Compound	Space group	Theory	Remark	Result	measured
K2BeGeTe4	I-4, No. 82	PET-OMat-S (machine-learned potential)	-	softest optical mode frequency at q = 0 (negative if unstable) 36.15 cm-1	-
Mg2SiGeAs4	I-4, No. 82	SG4	doubtful	m_e* 0.53 m₀	-
KIrS2	R-3m, No. 166	optB88-vdW	-	formation energy -0.9 eV per atom	-
CaAgZnSi2	I-4m2, No. 119	HSEsol	without LO-TO splitting	highest Γ-point phonon frequency 474 cm-1	-
Li7TaO6	R3	DFT (PBEsol)	-	computed electronic band gap 4.5 eV	-
TiTaWAl	F-43m	rSCAN	doubtful: the average over energy may be far from the value at the Fermi level itself, and can even change the other way	mean density of states in a window of roughly ±0.2 eV centred on E_F 0.374 states/eV per atom	-
Ti2TaIn	P4/mmm, No. 123	PET-OMat-S (machine-learned potential)	-	volume per atom 19 Å³/atom	-
Co2Al2SnSi	Imma, No. 74	HISS	-	total magnetic moment per atom 0.2 μB/atom	-
NbSe2I2	C2/m, No. 12	r2SCAN+D3(BJ)	-	volume per atom 30 Å³/atom	-
Sc2AuAl3	Pmm2	r2SCAN+SOC	doubtful: it includes the strain energy of another functional's geometry	formation energy -0.7 eV per atom	-
Ti2NbAl3	Cmmm	DFT (PBEsol)	-	formation energy -0.4 eV per atom	-
Ga2O3	R-3	PET-OMAD-S (machine-learned potential)	-	volume per atom 10 Å³/atom	Ga2O3 (C2/m): volume = 10.44 Å³/atom (273 K, diffraction)